First-principles data

PET-OMat-S (machine-learned potential) gives Ge2Sb2Te5 [Cm, No. 8] an atomic volume of 32.3 Å^3/atom.
r²SCAN predicts that NaH [Fm-3m] (+2% biaxial strain in the (001) plane) has an atomic volume of 14.2 Å^3/atom. Experiment gives unstrained NaH (Fm-3m) a volume of 14.53 Å³/atom (diffraction).
GFN1-xTB (tight binding) predicts that Ti3GeO8 [Cm, No. 8] (+1.5% biaxial strain in the (100) plane) (remark: doubtful: it relaxed to a cell whose proportions differ from the given one's by over 8%) has an atomic volume of 10.4 Å^3/atom.
MACE-MPA-0 (machine-learned potential) gives W3Re [Pm-3n, No. 223] an atomic volume of 15.6 Å^3/atom.
PBE+rVV10L predicts that FeGa4 [Im-3m, No. 229] (remark: doubtful) has an atomic volume of 16.9 Å^3/atom.
LDA predicts that Al2NP [R3m, No. 160] (+1% uniaxial strain along [11-20]) has an atomic volume of 14.7 Å^3/atom.
PBEsol gives rhombohedral Sb [R-3m] an atomic volume of 29.6 Å^3/atom. In the lab, it shows a volume of 29.96 Å³/atom (4 K, diffraction).
PBEsol predicts that KLiTe [P4/nmm, No. 129] (-2% biaxial strain in the (001) plane) has an atomic volume of 28.5 Å^3/atom. Experimentally, unstrained KLiTe (P4/nmm) has a volume of 30.12 Å³/atom (diffraction).
PET-OMAD-S (machine-learned potential) predicts that rock-salt HfC [Fm-3m] (at 3 GPa) has an atomic volume of 12.1 Å^3/atom.
PET-OMat-S (machine-learned potential) gives ZrNb2MoN4 [Cm, No. 8] (+2% biaxial strain in the (100) plane) an atomic volume of 11.5 Å^3/atom.
PBE predicts that Ta2GeTe [Imm2] (-1.5% biaxial strain in the (010) plane) has an atomic volume of 19.5 Å^3/atom.
r2SCAN+D3(BJ) gives wurtzite InSb an atomic volume of 34.7 Å^3/atom. In the lab, InSb (F-43m) shows a volume of 34.12 Å³/atom (diffraction).
MACE-MPA-0 (machine-learned potential) gives BaO2 [I41/amd] an atomic volume of 30.3 Å^3/atom. Measurements on BaO2 (I4/mmm) find a volume of 16.52 Å³/atom (diffraction).
PBEsol predicts that Li2SnF6 [P-31m, No. 162] has an atomic volume of 11.0 Å^3/atom.
PBE predicts that Mn2PF [Pm, No. 6] has an atomic volume of 16.3 Å^3/atom.
PBEsol predicts that Ga2Se3 [P6_122, No. 178] (at 4.5 GPa) has an atomic volume of 22.2 Å^3/atom. Experiment gives Ga2Se3 (Cc) at ambient pressure a volume of 24.56 Å³/atom (diffraction).
PBE predicts that MgCdZn2O4 [P1] has an atomic volume of 13.4 Å^3/atom.
PBEsol predicts that Ba2HfPbO6 [P4/mmm, No. 123] has an atomic volume of 15.0 Å^3/atom.
PBEsol predicts that TiFeTe4 [P2/m, No. 10] (remark: not the ground state) has an atomic volume of 23.8 Å^3/atom.
PBEsol gives VWO5 [I4mm] an atomic volume of 16.5 Å^3/atom.
PBEsol gives RuCuAl4 [Cmmm, No. 65] (-1.5% biaxial strain in the (100) plane) an atomic volume of 13.7 Å^3/atom.
PET-OMat-S (machine-learned potential) predicts that Cd2SeTe [P-4m2, No. 115] has an atomic volume of 33.1 Å^3/atom.
PET-OMat-S (machine-learned potential) gives B2 TiRu an atomic volume of 14.6 Å^3/atom. Experiment gives TiRu (Pm-3m) a volume of 14.42 Å³/atom (diffraction).
SevenNet-0 (machine-learned potential) predicts that Ag3Bi2SbS6 [P-3m1, No. 164] (at 1.5 GPa) has an atomic volume of 21.8 Å^3/atom.